HSE06 hybrid DFT gives Cs2PbZn2S4 (C2/m, no. 12) a volume of 28 Å³ per atom. r2SCAN meta-GGA predicts that Sc2AuIn8 (P4/mmm, no. 123) has a volume of 23 Å³ per atom. r2SCAN meta-GGA gives Hg3WN4 (I-42m, no. 121) (uniaxially strained by -2% along [001]) a volume of 16 Å³ per atom. DFT (PBEsol) predicts that BaYZn2Ga2 (P-3m1) has a volume of 23 Å³ per atom. MEAM (force field) gives elemental manganese (Mn) (P63/mmc, no. 194) (15 GPa) a volume of 11 Å³ per atom. In experiments on Mn (I-43m) at ambient pressure, the volume is 12.21 Å³/atom (298 K, diffraction). PET-OMat-S+D3(BJ) (machine-learned potential) predicts that Sn4SiS4Se6 (P3m1, no. 156) has a volume of 24 Å³ per atom. SevenNet-l3i5 (machine-learned potential) gives Nb5Ta4Co (P4/mmm) a volume of 18 Å³ per atom. PET-MAD-S 1.6 (machine-learned potential) predicts that Li4IrAuIn2 (P-6m2, no. 187) has a volume of 18 Å³ per atom. GFN1-xTB (tight binding) predicts that ZrTi5S8 (Cmmm, no. 65) has a volume of 17 Å³ per atom. r2SCAN meta-GGA predicts that CaAuMg3 (I4mm, no. 107) has a volume of 25 Å³ per atom. r2SCAN meta-GGA predicts that Ti6NiIn (Pm-3) (at 1.5 GPa) has a volume of 16 Å³ per atom. DFT (PBEsol) predicts that ScPS2 (C2/c) has a volume of 19 Å³ per atom. MACE-MPA-0 (machine-learned potential) gives CoSnAl2 (Cmcm, no. 63) a volume of 16 Å³ per atom. spline MEAM (force field) predicts that molybdenum (Mo) (uniaxially strained by +1.2% along [001]) has a volume of 16 Å³ per atom. In the lab, unstrained Mo (Im-3m) shows a volume of 15.57 Å³/atom (diffraction). r2SCAN meta-GGA gives Cs4CdZnPb2 (C2/m, no. 12) a volume of 47 Å³ per atom. rVV10 predicts that C14H12Cl6Si2 (P-1, no. 2) ((001) plane strained biaxially by +1.5%) has a volume of 13 Å³ per atom. In the lab, unstrained C14H12Cl6Si2 (P-1) shows a volume of 13.78 Å³/atom (293 K, diffraction).